First-principles data

According to r²SCAN, trigonal SrMg₂N₂ in P3̄m1 has a cell parameter a of 3.610 Å, a unit cell dimension c of 6.348 Å, a density of 3.806 g/cm^3 and a mean distance to the closest neighbouring atom of 2.276 Å. In experiments on SrMg2N2 (P-3m1), a = 3.622, c = 6.359 Å.

At the r2SCAN+SOC level, orthorhombic V₂Pd in Fmmm shows a lowest ω_opt(Γ) (< 0 if imaginary) of 67.94 cm-1.

At the PBEsol level, tetragonal GaAl₂BN₄ in I4̄2m shows a heat of formation of -1.11 eV atom⁻¹.

According to LC-ωPBE+SOC, monoclinic KTlPdCl₃Br in Pm has an isotropic aggregate VS of 1.344 km/s and a Debye characteristic temperature from elastic data of 140.3 K.